Calculated properties

Calculations on NiTi2S4 [C2/m] with r²SCAN+rVV10 yield a volume of 16 Å³ per atom.

With r2SCAN meta-GGA, we obtain for a (001)-oriented Ir$_2$Si$_2$Sr surface [I4/mmm] (differently terminated) a surface energy of 1.2 J/m².

Calculations on GaSb grown in a hydrogen ambient (10^−1 bar, 700 °C, anion share 0.95) with Zn at a doping level of 10^20.02 cm⁻³ and given a post-growth anneal at 400 °C with VASP (PBEsol with hybrid band edges) (remark: in holes, at the solubility limit) yield a log10 of the doping limit per cm³ of 20.47.

Calculations on BaGe$_2$Pd$_2$ [I4/mmm] with r2SCAN meta-GGA yield a net moment of 0.0 μB per atom.

Calculations on 30 nm of Ge with 1×10²⁰ cm⁻³ Ga on 1×10¹⁶ cm⁻³ As, after 3 s at 750 °C with VASP (PBE) yield an active dopant at the surface of 9.99 10¹⁹ cm⁻³.

With r2SCAN meta-GGA, we obtain for As$_6$Co$_4$K$_3$W$_2$ [C2/m] a largest atomic moment of 1.31 μB, a magnetisation of 0.00 T, a size of the spin polarisation at Fermi level of 0.0 % and a lead of parallel spins over the best other order of -12 meV per magnetic atom.

Calculations on WB2P4 [P63mc] with r2SCAN meta-GGA yield a shear modulus of 130 GPa and a Young's modulus of 307 GPa.

With r²SCAN+U, scaled to measurement, we obtain for F$_3$Mg$_3$N [Pm$\bar{3}$m] an energy of Mn²⁺'s emission from r2SCAN+U of 1.88 eV.

Experimentally, AlAs (F-43m) has a volume of 22.67 Å³/atom (diffraction). Calculations on wurtzite AlAs [P6$_3$mc] with r²SCAN+rVV10 yield a volume of 23 Å³ per atom.

With r2SCAN meta-GGA, we obtain for Ni4GeSi [P-6] a volume of 11 Å³ per atom.

With r2SCAN meta-GGA, we obtain for O$_5$Ra$_2$Sc$_2$ [I4/mmm] (spin polarization neglected) a computed least direct gap of 2.57 eV.

With RPBE, we obtain for a (10$\bar{1}$2)-oriented AgHoPb surface [P6$_3$mc] an adsorption energy of C by RPBE of 2.77 eV.

Calculations on LuMg$_3$ [I$\bar{4}$3m] with r2SCAN meta-GGA yield a computed band gap of 0.0 eV.

With r2SCAN meta-GGA, we obtain for OsPZr [P$\bar{6}$2m] an energy of formation of -1.0 eV per atom.

With r²SCAN+rVV10, we obtain for O$_4$TeZn [P2$_1$/c] a computed band gap of 1.3 eV.

Calculations on In$_4$Ni$_2$Tm$_3$ [P$\bar{3}$m1] with r2SCAN meta-GGA yield a volume of 21 Å³ per atom.

Calculations on the Pd overlayer on Au/Ag(111) held at 150 °C with our DFT code (PBE) yield a d-band centre of -1.61 eV, a lowest exchange energy with the second layer of -0.52 eV, a M-CO stretch of atop CO of 444 cm⁻¹ and a C-O stretch of atop CO of 2053 cm⁻¹.

With DFT (PBE), we obtain for a (100)-oriented O$_5$Pa$_2$ surface [C2/c] a surface energy of 0.7 J/m².

With r2SCAN meta-GGA, we obtain for BCGdNi [P4/nmm] (remark: the magnetic order is undecided) a net moment of 1.8 μB per atom.

Calculations on O$_8$S$_2$Ti [P$\bar{3}$] with r²SCAN+D4 yield a density of 2.94 g/cm³ and an energy above competing phases of -53 meV/atom.

Calculations on H$_4$RaRb$_2$ [I$\bar{4}$2d] with r²SCAN+rVV10 yield a density of 4.34 g/cm³, an energy above competing phases of 16 meV/atom and a cohesive energy of 2.19 eV/atom.

Experiment gives F4Pb (I4/mmm) a formation enthalpy of -225 kcal/mol (298 K). With r2SCAN meta-GGA, we obtain for F$_4$Pb [I4/mmm] an energy of formation of -2.0 eV per atom.

Calculations on the (001) surface of Sc2Pt2Hg [P4mm] with r²SCAN+rVV10 yield a surface energy of 0.8 J/m².

Calculations on α-AlLiO$_2$ with G0W0 from r²SCAN yield an excess of the least direct gap over the band gap by G0W0 from r2SCAN of 0.11 eV.